WSnS2Se2 in P3m1
functional: DFT (LDA)
near-Fermi-level density of states (DOS, window half-width ≈ 0.2 eV): 0.240 states/eV per atom

beta-CuCl, +1% biaxial strain in the (0001) plane, other dimensions held
functional: GW (G0W0 from LDA)
calculated band-gap energy: 1.5 eV
measured: unstrained CuCl (phase not stated): band gap 3.4 eV (4.2 K, direct)

Co$_{11}$Ti$_{5}$ in P4mm, -0.8% biaxial strain in the (100) plane
functional: DFT (PBEsol)
near-Fermi-level density of states (DOS, window half-width ≈ 0.4 eV): 1.163 states/eV per atom
spin polarization near E$_{F}$: -31.16 %
largest single-site spin moment (m$_{max}$): 1.100 μB
strain energy: 1.195 meV/atom
average in-plane stress (tensile positive): -1.813 GPa

Cu$_{2}$GeSe$_{3}$ in Cm
functional: SCAN
remark: doubtful: it includes the strain energy of another functional's geometry
E$_{f}$: -0.2 eV per atom
measured: Cu2GeSe3 (Cc): formation enthalpy -173.9 kJ/mol (powder, 298 K, EMF with a solid Cu+ electrolyte)

NiSe in P4$_{2}$/mmc, +3% uniaxial strain along [001]
functional: DFT (LDA)
mean magnitude of the group velocity on the Fermi surface: 2.035 10⁵ m/s

La2AgInSb4 in P-4m2
functional: PET-MAD-S 1.6 (machine-learned potential)
E$_{f}$: -0.8 eV per atom

omeiite (OsAs$_{2}$) in Pnnm
functional: DFT (PBEsol)
remark: doubtful
m$_{e}$*: 0.83 mₑ

RuTiW$_{2}$O$_{8}$ in P2/m, +3% biaxial strain in the (001) plane, other dimensions held
functional: DFT (PBEsol)
near-Fermi-level density of states (DOS, window half-width ≈ 0.4 eV): 0.473 states/eV per atom
strain energy: 30.66 meV/atom
average in-plane stress (tensile positive): 13.88 GPa

Sn4SiGe5 in Imm2, +3% biaxial strain in the (001) plane, other dimensions held
functional: DFT (r2SCAN)
average nearest-neighbor distance: 2.622 Å
shortest Sn nearest-neighbour distance: 2.652 Å
largest Sn–ligand distance in the first coordination shell: 2.822 Å

Zn$_{2}$Mg$_{3}$O$_{5}$ in R$\bar{3}$m
functional: hybrid DFT (HSE06)
calculated band-gap energy: 4.4 eV

LaScO3 in P3m1
functional: DFT (PBEsol)
remark: doubtful: the cell is unstable against strain in DFT
elastic stiffness c11: 202.2 GPa
elastic stiffness c12: 157.7 GPa
elastic stiffness c13: 83.68 GPa
elastic stiffness c33: 142.2 GPa
elastic stiffness c44: 66.85 GPa

Ca$_{2}$PI in R$\bar{3}$m, +2.4% uniaxial strain along [11-20]
functional: GLLB-SC
m$_{h}$* (harmonic average over directions): 0.831 mₑ

Al$_{2}$AsSb in P$\bar{4}$m2, P-4m2 order
functional: DFT (PBEsol)
atomic volume: 26 Å3/atom

CuNi$_{2}$Co in P2/m
functional: DFT (PBEsol)
E$_{f}$: 0.1 eV per atom

hexagonal Co$_{2}$Ge in P6$_{3}$/mmc
functional: TPSS
calculated band-gap energy: 0.0 eV
measured: band gap 0 eV (hexagonal, metallic, no gap)

TiNiLi$_{2}$S$_{4}$ in P2/m, +1% uniaxial strain along [001]
functional: DFT (PBEsol)
largest Li–ligand distance in the first coordination shell: 2.967 Å
mean lateral strain ε$_{lat}$: -0.225 %